Simulation summary

TlBiS2 [R-3m] | DFT-r2SCAN | volume: 27 Å³/atom; vs experiment: volume = 26.59 Å³/atom (295 K, diffraction)
Ti4CN [I-4m2], under biaxial strain of +1% in the (001) plane | DFT-PBEsol | volume: 13 Å³/atom
SiGe [R3m], +0.8% biaxial strain in the (0001) plane | DFT-PBE | volume: 22 Å³/atom
antifluorite Rb2Se, pressurized to 1 GPa | SCAN | volume: 41 Å³/atom; vs experiment: Rb2Se (Fm-3m) at ambient pressure: volume = 42.97 Å³/atom (diffraction)
Cd3ZnS3Se [R3m] | PET-OMat-S+D3(BJ) (machine-learned potential) | volume: 24 Å³/atom
AuCu3Sn4 [C2], under biaxial strain of -0.5% in the (001) plane | PET-MAD-S 1.6 (machine-learned potential) | volume: 20 Å³/atom
BaSrCoO3 [Imm2], pressurized to 3 GPa | PET-OMat-S (machine-learned potential) | volume: 16 Å³/atom
ScRe6Ge6 [P6/mmm] | DFT (LDA) | volume: 16 Å³/atom
wurtzite HgTe [P63mc], starting from the wurtzite structure | optB88-vdW | volume: 37 Å³/atom; vs experiment: HgTe (F-43m): volume = 33.70 Å³/atom (diffraction)
Sc2GaN3 [P-3m1] | PET-OMat-S (machine-learned potential) | volume: 11 Å³/atom
Sb2Ti2O7 [Fd-3m] | SevenNet-0 (machine-learned potential) | volume: 12 Å³/atom
CeO2 [I41/amd] | DFT-PBEsol | volume: 18 Å³/atom; vs experiment: CeO2 (Fm-3m): volume = 13.18 Å³/atom (298 K, diffraction)